First-principles data

Pd3PtFe4 (space group C2/m, #12) | EAM (force field) | lowest optical phonon at the zone centre (negative if imaginary) 78.99 cm⁻¹
KGaBr6 (space group P1), -1% uniaxial strain along [001] | GGA-PBEsol (remark: doubtful) | electron effective mass 1.94 electron masses
TiW2ZrC4 (space group C2/m, #12) | PET-OMAD-S (machine-learned potential) | formation energy -0.50 eV per atom
Ga2InBN4 (space group R3m, #160) | optB88-vdW | volume 11.3 Å³ per atom
Ni2RhMo (space group P4/mmm, #123) | r²SCAN+SOC | density of states within about 0.2 eV of the Fermi level 0.857 states/eV per atom | largest spin moment on one atom 0.648 μB | largest orbital moment on one atom, in size 0.025 μB
YNaK2Cl6 (space group R-3, #148), (0001) in-plane biaxial strain of +1.5% | GGA-PBEsol | volume 28.6 Å³ per atom
InCdLiSe3 (space group Cm, #8) | PBEsol+D3(BJ) (remark: doubtful: it includes the strain energy of another functional's geometry) | formation energy -0.71 eV per atom
AlCu4Mg3 (space group I4/mmm, #139) | PBEsol+D3(BJ) | density of states within about 0.2 eV of the Fermi level 0.240 states/eV per atom
ytterbium dibromide (space group Pnnm, #58) | HSE | lattice constant c 4.317 Å | density 5.651 g/cm³; vs lab value: a = 6.63, b = 6.93, c = 4.37 Å (diffraction, on the paper's own axes)
MoZrSi (space group I4/mmm, #139) | r²SCAN | volume 17.2 Å³ per atom
UGeS (space group I4/mmm, #139) | LDA+SOC | magnetic moment 0.34 μB per atom
Pt5Pd4Fe4 (space group I4/m, #87) | EAM (force field) | bulk modulus 236 GPa